At the r2SCAN level, antiperovskite Yb$_3$SnO shows a calculated band gap of 0.00 eV.

According to G0W0 with spin-orbit coupling, SrNb$_6$O$_{16}$ (space group Amm2, #38) has a calculated band gap of 3.29 eV.

According to HSE06, FeHfI$_6$ (space group P$\bar{3}$1c, #163) has a calculated band gap of 2.81 eV.

According to HSE06, Li$_2$HfN$_2$ (space group P$\bar{3}$m1, #164) has a calculated band gap of 2.93 eV.

At the r2SCAN level, Ti4MnRu3 (space group P4/mmm) shows a calculated band gap of 0.00 eV.

At the G0W0 with spin-orbit coupling level, YAsTe (space group Pnma, #62) shows a calculated band gap of 0.53 eV.

According to DD-r²SCANH with spin-orbit coupling, ordered Sb$_2$Se$_{1.5}$S$_{1.5}$ (space group P2$_1$/m, #11) has a calculated band gap of 1.48 eV. Experimentally, Sb2Se1.5S1.5 (alloy, Pnma) has a band gap of 1.33 eV (nanostructure, optical absorption).

According to HSE06, CaTiGeO$_5$ (space group C2/c, #15) has a calculated band gap of 4.52 eV.

At the HSE06 level, ordered RuSe$_{0.5}$S$_{1.5}$ (space group R$\bar{3}$, #148) shows a calculated band gap of 1.37 eV.

According to r2SCAN, Er$_4$GeS$_2$ (space group Cmcm, #63) (remark: 4f levels left out) has a calculated band gap of 0.00 eV.

According to r²SCAN+U, DyCrO3 (space group Pnma) (remark: 4f levels left out) has a calculated band gap of 2.99 eV. Experimentally, DyCrO3 (Pnma) has a band gap of 3.28 eV (powder, UV-Vis diffuse reflectance).

At the DD-RSH-CAM level, (C$_5$H$_6$N$_5$)$_2$Cl$_2$·H$_2$O (space group P2/c, #13) shows a calculated band gap of 6.23 eV.

According to r²SCAN+rVV10, CsIn5S8 (space group C2/m) has a calculated band gap of 1.94 eV.

According to r2SCAN, Ti$_6$RhGa$_5$ (space group Immm, #71) has a calculated band gap of 0.00 eV.

According to DD-RSH-CAM with spin-orbit coupling, InGa$_2$AlO$_6$ (space group C2/c, #15) has a calculated band gap of 5.38 eV.

At the HSE06 level, Ag2BeGeO4 (space group Pc) shows a calculated band gap of 2.33 eV.

According to HSE06, SrGeSe$_2$ (space group P2$_1$/c, #14) has a calculated band gap of 2.11 eV.

At the r²SCANh level, Mg$_3$Fe$_3$(PO$_4$)$_4$ (space group P1, #1) shows a calculated band gap of 2.83 eV.

At the G0W0 with spin-orbit coupling level, Ba2Ca2Sb2S (space group I4/mmm) shows a calculated band gap of 1.31 eV.

At the PBEsol level, ZnGeO$_3$ ilmenite shows a calculated band gap of 2.37 eV.

At the HSE06 level, AgScSe2 (space group P-3m1) shows a calculated band gap of 1.52 eV.

According to HSE06, Be2GeSiAs4 (space group I-4) has a calculated band gap of 1.25 eV.

According to HSE06+D3, Ra$_3$Sc$_2$O$_5$I$_2$ (space group I4/mmm, #139) has a calculated band gap of 4.71 eV.

According to HSE06, Cd4In2O7 (space group P63/mmc) has a calculated band gap of 1.37 eV.